{"compound": "TaCo2In", "space_group": "Fm-3m", "method": "PET-OMat-S (machine-learned potential)", "bulk modulus K [GPa]": 181}
{"compound": "In2TaNbN4", "space_group": "P-6m2", "method": "r²SCAN", "unit-cell edge length a [Å]": 3.097, "c-axis lattice parameter [Å]": 11.12}
{"compound": "(110) Sr5Ca surface", "space_group": "No. 123", "system": "thickness t = 13.1 Å", "method": "PET-MAD-S 1.6 (machine-learned potential)", "surface energy σ [J m⁻²]": 0.4}
{"compound": "ScNbCo4", "space_group": "No. 216", "system": "neutral interstitial oxygen atom, 24-atom supercell, elemental reference states", "method": "LDA", "remark": "doubtful: it includes the strain energy of another functional's geometry", "defect formation enthalpy ΔHf [eV]": -2.7}
{"compound": "(100) AuIn6Bi2 surface", "space_group": "No. 10", "system": "thickness t = 13.4 Å", "method": "WC", "mean density of states in a window of roughly ±0.2 eV centred on EF [states/eV per atom]": 0.449}
{"compound": "In3Al4N7", "space_group": "No. 44", "method": "DSH", "theoretical width of the largest electronic gap close to EF [eV]": 2.367, "theoretical ε(lowest unoccupied) − ε(highest occupied) [eV]": 2.367}
{"compound": "(100) Zr3W3N4 surface", "space_group": "No. 5", "system": "thickness t = 15.7 Å", "method": "MACE-MPA-0 (machine-learned potential)", "surface energy σ [J m⁻²]": 1.7}
{"compound": "Pb4SeTe3", "space_group": "Pm", "system": "Sn substituting for Pb (site 3 of 4), 1 in 16", "method": "MS0", "remark": "doubtful: it includes the strain energy of another functional's geometry", "ΔE_sub [eV]": 0.3}
{"compound": "GaAl4P2As3", "space_group": "I-4m2", "system": "(100) surface, 7.9 Å film", "method": "LDA", "valence band maximum below the vacuum level [eV]": 5.6}
{"compound": "Sn5SSe4", "space_group": "C2/m", "system": "(100) surface, 12.1 Å film", "method": "PBEsol", "remark": "doubtful: the cells may differ in a second way, such as a distortion that only some of them made, so their differences needn't come from the stated change", "surface energy σ [J m⁻²]": 0.3}
{"compound": "ordered In0.25Al0.75P0.5As0.5", "space_group": "No. 115", "system": "neutral arsenic-on-aluminum antisite (next to 2 As and 2 P), 32-atom supercell, elemental reference states", "method": "r²SCAN", "defect formation enthalpy ΔHf [eV]": 2.8}
{"compound": "TiTaZnC", "system": "(11-20) film, about 9 Å thick (on the ordered crystal's own axes)", "method": "HSE06", "E_vac − EF [eV]": 3.2}
{"compound": "Bi6Se4S2Te3", "space_group": "No. 2", "method": "HSE06+D3", "theoretical band gap [eV]": 1.5}
{"compound": "NbOBrI2", "space_group": "No. 12", "system": "neutral vacancy on the bromine sublattice, 30 atoms per supercell", "method": "TASK", "remark": "doubtful: differences from other cells or methods may come from unequal k-meshes, smearings or other settings", "largest atomic spin magnetic moment [μ_B]": 0.704}
{"compound": "ScPt3Al2", "space_group": "P63/mmc", "system": "(10-10) surface, 7.4 Å film", "method": "HSE12s", "remark": "doubtful: it includes the strain energy of another functional's geometry", "surface energy σ [J m⁻²]": 2.1}
{"compound": "(001) SrIr4Ga2Ge4 surface", "space_group": "No. 121", "system": "thickness t = 4.5 Å", "method": "HISS", "theoretical band gap [eV]": 0.0}
{"compound": "TaSn3S4Se4", "space_group": "No. 6", "system": "2D slab, 2-layer", "method": "N12", "remark": "doubtful", "E_vac − EF [eV]": 5.2}
{"compound": "Nb2Cu", "system": "(001) surface slab, about 9 Å thick, with chromium in place of the outermost niobium", "method": "LDA", "magnetic moment per atom [Bohr magnetons per atom]": 0.5}
{"compound": "SrAgBiSe3", "space_group": "P21/m", "method": "HSE06", "theoretical minimum direct band gap [eV]": 1.552}
{"compound": "PdNi2P", "system": "(010) surface slab, thickness ≈ 8 Å, indices referred to the ordered cell, Li substituted for the outermost Pd", "method": "PBEsol", "mean density of states in a window of roughly ±0.2 eV centred on EF [states/eV per atom]": 0.484}
{"compound": "Ru3FeGa2", "space_group": "No. 123", "system": "cobalt substituting for iron, on 1 of 4 sublattice sites", "method": "PBEsol", "remark": "doubtful", "mean density of states in a window of roughly ±0.4 eV centred on EF [states/eV per atom]": 0.867, "spin polarization near the Fermi level [%]": -0.22, "net spin magnetic moment per cell [μ_B]": 3.173, "largest atomic spin magnetic moment [μ_B]": 2.398}
{"compound": "Ti2FePd9", "space_group": "P4/mmm", "method": "PBEsol", "mean density of states in a window of roughly ±0.4 eV centred on EF [states/eV per atom]": 0.626, "spin polarization near the Fermi level [%]": -25.89, "largest atomic spin magnetic moment [μ_B]": 3.425}
{"compound": "(010) Ti5Sb surface", "space_group": "No. 65", "system": "thickness t = 13.0 Å", "method": "HSE06", "remark": "doubtful: it includes the strain energy of another functional's geometry", "surface energy σ [J m⁻²]": 2.3}
{"compound": "(100) SrMgGe surface", "space_group": "No. 62", "system": "thickness t = 3.9 Å", "method": "HSE06", "remark": "doubtful: it includes the strain energy of another functional's geometry", "surface energy σ [J m⁻²]": 0.9}
{"compound": "B3 MgTe", "system": "silicon substituting for tellurium, on 1 of 16 sublattice sites", "method": "RS-DDH", "remark": "doubtful: the run may have ended in a false, metastable or unconverged electronic or spin state", "theoretical width of the largest electronic gap close to EF [eV]": 1.431, "expt.": "undoped MgTe (F-43m): band gap 3.5 eV (quoted in the Experimental column of Table 1)"}
{"compound": "(100) ordered InP0.4As0.6 surface", "space_group": "No. 119", "system": "thickness t = 6.4 Å", "method": "PBEsol", "valence band maximum below the vacuum level [eV]": 5.0}
{"compound": "theta-Al2Cu", "space_group": "No. 140", "system": "nickel substituting for aluminum, dopant: Ni, 6.25%", "method": "LDA", "mean density of states in a window of roughly ±0.4 eV centred on EF [states/eV per atom]": 0.348}
{"compound": "ZrNi5As", "space_group": "No. 123", "system": "gallium substituting for arsenic, on 1 of 4 sublattice sites", "method": "r²SCAN+SOC", "mean density of states in a window of roughly ±0.4 eV centred on EF [states/eV per atom]": 0.380}
{"compound": "PbMgAsO4F", "space_group": "No. 15", "method": "SCAN+rVV10", "remark": "doubtful: it includes the strain energy of another functional's geometry", "formation energy from the elements [eV per atom]": -2.2}
{"compound": "(10-10) TaWGe surface", "space_group": "No. 189", "system": "thickness t = 12.2 Å", "method": "r²SCAN", "surface energy σ [J m⁻²]": 2.5}
{"compound": "(11-20) ordered Cs0.5Na0.5CdSb surface", "space_group": "No. 164", "system": "thickness t = 12.1 Å", "method": "HSE06", "theoretical minimum direct band gap [eV]": 1.012}
{"compound": "ordered Hf0.6Ti0.4C", "space_group": "No. 12", "system": "tantalum substituting for titanium, on 1 of 6 sublattice sites", "method": "PBEsol", "mean density of states in a window of roughly ±0.4 eV centred on EF [states/eV per atom]": 0.168}